Simulation summary

Crystal	Symmetry	Method	Remark	Energy of formation [eV per atom]	measured
Hf2CuAs4	P-4m2, no. 115	DFT-PBEsol	-	-0.64	-
Nb8CuNi3In12	R-3m, no. 166	DFT (r2SCAN)	-	0.05	-
Cd3Mg2Cu2As4	P-3m1, no. 164	SCAN	doubtful: it includes the strain energy of another functional's geometry	-0.15	-
Au2AgZn	P4/mmm, no. 123	DFT (LDA)	doubtful: it includes the strain energy of another functional's geometry	-0.14	-
Fe5GaSn2	P4/mmm, no. 123	DFT (r2SCAN)	doubtful	0.20	-
Li2PtCl6	Fm-3m, no. 225	DFT-PBEsol	-	-0.97	-
Bi2In2Te3S3	Pm	rVV10	-	-0.36	-
CoCuSn3	P63mc	DFT-PBEsol	-	-0.09	-
Cu2Cd2SSe3	Cmmm, no. 65	hybrid DFT (HSE06)	doubtful: it includes the strain energy of another functional's geometry	-0.18	-
Ba4SnGeBi4	Cm, no. 8	r2SCAN+D3(BJ)	doubtful: it includes the strain energy of another functional's geometry	-0.82	-
Sc4RhAu2Ga	R-3m, no. 166	r2SCAN+rVV10	-	-0.85	-
NbMoSnC	P-3m1, no. 164	DFT (r2SCAN)	-	-0.25	-
MgHfPd2	Cmmm, no. 65	PET-MAD-S 1.6 (machine-learned potential)	-	-0.69	-
In2GaBAs4	I-42m, no. 121	r2SCAN+SOC	-	-0.19	-
Au2CuSb4	R-3m, no. 166	DFT-PBEsol	-	0.01	-
SrCaHf2O6	P4/mmm, no. 123	DFT-PBEsol	-	-3.31	-
NiCo2CuSn4	C2/m	DFT-PBEsol	-	-0.13	-
Y3Co7Ir2	R-3m	SevenNet-0 (machine-learned potential)	-	-0.25	-
TiAg	I41/amd	DFT-PBEsol	-	0.10	TiAg (P4/nmm): formation enthalpy = -3.199 kJ/mol (powder, direct synthesis calorimetry)
Hg2Zn3S3Te2	R3m, no. 160	r2SCAN+rVV10	-	-0.49	-
Al6N5As	R3, no. 146	hybrid DFT (HSE06)	-	-1.16	-
Zn3InBiSe6	R3, no. 146	DFT (r2SCAN)	-	-0.64	-
Ba2CoAgN	P4/mmm, no. 123	MS0	-	-0.30	-
Ga2AlAs3	Cm, no. 8	DFT (r2SCAN)	-	-0.50	-
LiCo2Si	Fm-3m, no. 225	hybrid DFT (HSE06)	doubtful: it includes the strain energy of another functional's geometry	-0.20	-
Ge3Si3C4	Imm2	r2SCAN+D3(BJ)	doubtful: it includes the strain energy of another functional's geometry	0.29	-
Ca3MgZn2N2Bi2	Pm, no. 6	r2SCAN+D4	doubtful: it includes the strain energy of another functional's geometry	-0.67	-
SrMgSi4	P6/mmm, no. 191	rSCAN	doubtful: it includes the strain energy of another functional's geometry	-0.06	-
Bi2ScSbTe6	Pm, no. 6	r2SCAN+rVV10	-	-0.52	-
Ba2UAg2S5	C2/m, no. 12	DFT-PBEsol	-	-1.36	-
V5CuFe4	P4/mmm, no. 123	DFT (r2SCAN)	doubtful: it relaxed to a cell whose proportions differ from the given one's by over 8%	0.00	-
Li2MnCl4	I-4, no. 82	hybrid DFT (HSE06)	-	-1.77	-